{"compound": "HfZrN2", "space_group": "P4/mmm", "system": "[100] axis strained uniaxially by -1%", "method": "rev-vdW-DF2", "atomic volume [Å³/atom]": 12}
{"compound": "HfO2", "space_group": "Pca21", "system": "+2% uniaxial strain along [100]", "method": "PET-OMAD-S (machine-learned potential)", "atomic volume [Å³/atom]": 11, "lab value": "unstrained HfO2 (P21/c): volume 11.53 Å³/atom (diffraction)"}